First-principles data

With GGA-PBE, we obtain for Hg2ZnSeTe2 (I-4m2) (remark: doubtful) an elastic constant C44 of 22.16 GPa and a Poisson's ratio (Hill average) of 0.329.
With DFT-LDA, we obtain for the (100) surface of InGaSeTe (C2) (8.4 Å film) a calculated smallest direct gap of 1.056 eV.
Calculations on the (110) surface of CuBS2 (I-42d) (3.6 Å film) with DFT-LDA yield a calculated band gap of 2.14 eV. When bulk CuBS2 (I-42d) is measured, the band gap is 3.61 eV (powder, UV-Vis diffuse reflectance).
Calculations on a neutral vacancy on the N sublattice (VN) in wurtzite aluminum nitride (36-atom cell, Al-rich) with GGA-PBEsol yield a defect formation energy of 3.10 eV.
Calculations on a neutral Al vacancy (site 4 of 4) in Al4As3Sb (Cm) (under +1.2% of biaxial strain in the (10-10) plane (on the ordered crystal's own axes), 32-atom cell) with GGA-PBEsol (remark: doubtful) yield a calculated widest gap near the Fermi level of 0.510 eV.
Calculations on substitutional Cl on the S site (ClS) (site 1 of 4) in Zr3PtS4Te4 (Pm, monoclinic) (1 in 8) with r2SCAN+D3(BJ) yield a lattice constant a of 6.501 Å, a lattice constant b of 3.801 Å, a lattice constant c of 12.72 Å, a mean distance from the doped site to its 3 nearest neighbours of 2.894 Å and a change in volume per atom of 0.215 %.
Calculations on substitutional Pb on the Cu site (PbCu) in CuHFCl (R3m, rhombohedral) (under -1% of biaxial strain in the (0001) plane (on the ordered crystal's own axes), 1 in 8) with r2SCAN+rVV10 yield a largest spin moment on one atom of 0.157 μB.
Calculations on substitutional As on the Se site (AsSe) in Cd6S5Se (P3m1, trigonal) (1 in 4) with GGA-PBE (remark: doubtful: the moment doesn't fit the electron count, so bands are partly filled on this k-mesh) yield a net spin moment of the cell of 0.557 μB and a largest spin moment on one atom of 0.338 μB.
With GGA-PBEsol, we obtain for EuZn3 (Fm-3m, cubic) a net moment of 1.70 μB/atom.
Calculations on Sn substituting for Ga in AlGa2As3 (Imm2) (1 in 10) with r2SCAN meta-GGA (remark: doubtful: it includes the strain energy of another functional's geometry) yield a substitution energy of 1.80 eV.
With DFT-LDA, we obtain for a (010) slab of ordered In0.2Al0.8As0.8Sb0.2 (Imm2, orthorhombic) (4.1 Å film) an electron affinity of 3.96 eV.
Calculations on the (001) surface of FeB-type MnB (Pnma) (4.1 Å film) with DFT-LDA (remark: doubtful) yield a work function of 5.19 eV.